Simulation summary

According to r2SCAN, Co2PdSi2 (P4/mbm) (+2.4% biaxial strain in the (100) plane) has a theoretical energy band gap of 0.00 eV.
At the DD-RSH-CAM level, monoclinic C3H6NSb (C2/c) shows a theoretical energy band gap of 5.84 eV.
According to r2SCAN0, WMoO6 (R3m) has a theoretical energy band gap of 4.33 eV.
At the r2SCANh level, monoclinic GeH2Br2 (C2/c) shows a theoretical energy band gap of 5.21 eV.
At the HISS level, tetragonal U3Si (+2.4% biaxial strain parallel to (100)) shows a theoretical energy band gap of 0.00 eV. Experimentally, unstrained U3Si (I4/mcm) has a band gap of 0 eV (metallic, no gap).
At the HSE06 level, rhombohedral NaBiS2 (R3m) (R3m configuration, 55% heteroatomic pairs) shows a theoretical energy band gap of 2.27 eV. Experimentally, NaBiS2 (alloy, Fm-3m) has a band gap of 1.4 eV (nanostructure, optical absorption).
According to SG4, hexagonal Ti4GaC2S (P-6m2) has a theoretical energy band gap of 0.00 eV.
According to r2SCAN-L, orthorhombic LaPd4Al (Cmmm) has a theoretical energy band gap of 0.00 eV.